First-principles data

With PBEsol, we obtain for Ca3Mg3N4 (C2) an effective mass of electrons of 0.16 mₑ.
Calculations on KCsLiVTe4 (I-4, No. 82) with r2SCAN yield an enthalpy of formation of -0.83 eV atom⁻¹.
With r2SCAN, we obtain for Fe3RuCu2Al6 (I4mm, No. 107) an enthalpy of formation of -0.29 eV atom⁻¹.
Calculations on Sn2GeSi5 (Cmm2) with MS0 yield an average volume per atom of 23.7 A^3/atom.
Calculations on YHf2N3 (P-3m1, No. 164) (+2% [0001] uniaxial strain) with LDA yield a density of electronic states g(E) within roughly 0.2 eV on either side of the Fermi level of 0.264 states/eV per atom.
Calculations on CsRb2MnO4 (I-4, No. 82) with r2SCAN+rVV10 yield a net spin moment of 0.25 Bohr magnetons per atom.
With LDA, we obtain for CoRh2Pt (I-4m2, No. 119) an average volume per atom of 12.9 A^3/atom.
Calculations on 1T-SnSe2 (P-3m1, No. 164) (under +4.5% shear between [11-20] and [1-100]) with r2SCAN+D3(BJ) yield a calculated energy band gap of 0.67 eV. In experiments on unstrained SnSe2 (P-3m1), the band gap is 1.31 eV (indirect absorption edge at 5-300 K).
Calculations on LiNaAlGaS4 (I-4, No. 82) with WC yield an average volume per atom of 21.6 A^3/atom.
With PET-MAD-S 1.6 (machine-learned potential), we obtain for Y3AgAl5 (P-62m, No. 189) an average volume per atom of 21.1 A^3/atom.
With PBEsol, we obtain for Cd6SeTe3S2 (C2) an enthalpy of formation of -0.37 eV atom⁻¹.
With MACE-MPA-0 (machine-learned potential), we obtain for Nb3Mo4Cu (I4/mmm, No. 139) (remark: without LO-TO splitting) a highest phonon wavenumber at q = 0 (without LO–TO splitting) of 237 1/cm.
Calculations on ZnSbAs (P3m1) with PBEsol yield an elastic tensor component C13 of 54.48 GPa, an elastic tensor component C33 of 92.31 GPa, an elastic tensor component C44 of 46.36 GPa, a Poisson's ratio from the Hill-averaged bulk and shear moduli of 0.293, a longitudinal sound speed in the polycrystalline material of 4.036 km s⁻¹ and a v_t (polycrystal) of 2.183 km s⁻¹.
Calculations on Ce2O2Te (P-3m1, No. 164) with SevenNet-l3i5 (machine-learned potential) (remark: without LO-TO splitting) yield a highest phonon wavenumber at q = 0 (without LO–TO splitting) of 327 1/cm.
Calculations on VRuO4 (Cmmm) (on the lattice of TaRuO4) with HSE06 (remark: without LO-TO splitting) yield a highest phonon wavenumber at q = 0 (without LO–TO splitting) of 598 1/cm.
With LDA (VWN), we obtain for Ti2PtAg (P4/mmm, No. 123) a density of electronic states g(E) within roughly 0.2 eV on either side of the Fermi level of 1.139 states/eV per atom and a ⟨v_F⟩ of 3.771 10⁵ m/s.